ordered Ge0.75Si0.25 (#31), +0.75% uniaxial strain along [001] / DFT-PBEsol / V/N: 22.2 Å^3/atom
Pb2CuN2 (#139) / MACE-MPA-0 (machine-learned potential) / V/N: 17.2 Å^3/atom
CuIn (#164) / DFT (r2SCAN) / V/N: 18.8 Å^3/atom
Mn2Fe3Co3 (Pmm2), +3.6% uniaxial strain along [100] / MEAM (force field) / V/N: 11.7 Å^3/atom
RuRh (#10), +1.5% biaxial strain in the (010) plane / DFT-PBE / V/N: 14.2 Å^3/atom
BiMnVO6 (#102) / PBE+U / V/N: 12.2 Å^3/atom
elpasolite CLYC (#225) / DFT-PBEsol / V/N: 27.8 Å^3/atom [measured: volume 28.82 Å³/atom (diffraction)]
SrMg2 (Fd-3m) / DFT-PBE / V/N: 31.4 Å^3/atom [measured: SrMg2 (P63/mmc): volume 31.40 Å³/atom (diffraction)]
ordered TlCl0.75Br0.25 (#47) / DFT (LDA) / V/N: 26.1 Å^3/atom
HfTi2GeO8 (#6) / DFT-PBEsol / V/N: 17.2 Å^3/atom
MgZn3S3Te (#156) / MACE-MPA-0 (machine-learned potential) / V/N: 23.1 Å^3/atom
TiMoS4 (#187) / GFN1-xTB (tight binding) (remark: doubtful: it relaxed to a cell whose proportions differ from the given one's by over 8%) / V/N: 17.6 Å^3/atom
Nb3AlC2N2 (#8) / PET-OMat-S (machine-learned potential) / V/N: 11.0 Å^3/atom
3C-silicon carbide, +0.5% biaxial strain in the (111) plane / PET-OMat-S (machine-learned potential) / V/N: 10.6 Å^3/atom [measured: unstrained SiC (F-43m): volume 10.35 Å³/atom (diffraction)]
TiTaW2Mo4 (#123), +1.5% biaxial strain in the (001) plane / vdW-DF2 / V/N: 17.3 Å^3/atom
Ti3Mn (Cmmm) / PET-OMat-S (machine-learned potential) / V/N: 15.4 Å^3/atom